{"compound": "Sc3Mn2Zn", "space_group": "P4/mmm", "method": "DFT (PBEsol)", "lowest optical phonon frequency at Γ (imaginary shown as negative) [cm^-1]": 96.47}
{"compound": "NbCoPtSi2", "space_group": "I-4m2", "method": "HSE12", "remark": "doubtful: the cells may be in different spin or electronic states, so their differences needn't come from the stated change", "lowest optical phonon frequency at Γ (imaginary shown as negative) [cm^-1]": 80.23}
{"compound": "V3GaO8", "space_group": "Cm", "system": "-1.2% uniaxial strain along [010]", "method": "SevenNet-l3i5 (machine-learned potential)", "lowest optical phonon frequency at Γ (imaginary shown as negative) [cm^-1]": 95.01}
{"compound": "PtSe2", "space_group": "Fd-3m", "method": "DFT (PBEsol)", "lowest optical phonon frequency at Γ (imaginary shown as negative) [cm^-1]": 67.08}
{"compound": "Ta6NiPt3", "space_group": "Amm2", "system": "-1.5% biaxial strain in the (100) plane", "method": "EAM (force field)", "lowest optical phonon frequency at Γ (imaginary shown as negative) [cm^-1]": 38.32}
{"compound": "defect chalcopyrite CdAl2Se4", "method": "DFT (PBEsol)", "lowest optical phonon frequency at Γ (imaginary shown as negative) [cm^-1]": 64.50, "one-third of the trace of the high-frequency dielectric tensor": 6.480, "orientationally averaged refractive index in the long-wavelength limit": 2.546, "optical birefringence (extraordinary minus ordinary)": -0.022}
{"compound": "Cr6N", "space_group": "P-31m", "method": "DFT (r2SCAN)", "lowest optical phonon frequency at Γ (imaginary shown as negative) [cm^-1]": 84.40}
{"compound": "Cs2H2S", "space_group": "C2/c", "method": "DFT (PBEsol)", "lowest optical phonon frequency at Γ (imaginary shown as negative) [cm^-1]": -88.60, "one-third of the trace of the high-frequency dielectric tensor": 3.935, "orientationally averaged refractive index in the long-wavelength limit": 1.984}
{"compound": "CoNi2Ag", "space_group": "R-3m", "method": "EAM (force field)", "lowest optical phonon frequency at Γ (imaginary shown as negative) [cm^-1]": 54.41}
{"compound": "CaLaCeZn", "space_group": "I4/mmm", "method": "DFT (PBEsol)", "lowest optical phonon frequency at Γ (imaginary shown as negative) [cm^-1]": 33.83}
{"compound": "Pd2CuAl3", "space_group": "P-3m1", "method": "DFT (PBEsol)", "lowest optical phonon frequency at Γ (imaginary shown as negative) [cm^-1]": 90.35}
{"compound": "ordered Sn0.3Ge0.6Si0.1", "space_group": "R3m", "method": "DFT (r2SCAN)", "lowest optical phonon frequency at Γ (imaginary shown as negative) [cm^-1]": 36.10}
{"compound": "Ag2HgCl2Br2", "space_group": "C2", "method": "MACE-MPA-0 (machine-learned potential)", "lowest optical phonon frequency at Γ (imaginary shown as negative) [cm^-1]": 24.51}
{"compound": "Be2HgSSe2", "space_group": "Cmc21", "method": "vdW-DF3-opt2", "lowest optical phonon frequency at Γ (imaginary shown as negative) [cm^-1]": 39.67}
{"compound": "rutile GeO2", "space_group": "P42/mnm", "system": "+5.4% shear strain between [001] and [100]", "measured": "unstrained GeO2 (P42/mnm): electronic permittivity = 4.4 (along c); unstrained GeO2 (tetragonal, rutile, P42/mnm): refractive index = 2.05", "method": "DFT (PBEsol)", "lowest optical phonon frequency at Γ (imaginary shown as negative) [cm^-1]": 146.4, "one-third of the trace of the high-frequency dielectric tensor": 4.480, "orientationally averaged refractive index in the long-wavelength limit": 2.117}
{"compound": "BiAsSe", "space_group": "C2/m", "method": "r2SCAN+D3(BJ)", "lowest optical phonon frequency at Γ (imaginary shown as negative) [cm^-1]": -25.13}